{"formula": "rhombohedral Bi₃Se₄", "sg": "No. 166", "xc": "r2SCAN+rVV10", "enthalpy of formation [eV/atom]": -0.34, "experiment": "formation enthalpy -204.5 kJ/mol (powder, 298 K, EMF of concentration cells)"}
{"formula": "orthorhombic BaPt₅Ge₃", "sg": "No. 63", "xc": "DFT-r2SCAN", "enthalpy of formation [eV/atom]": -0.68}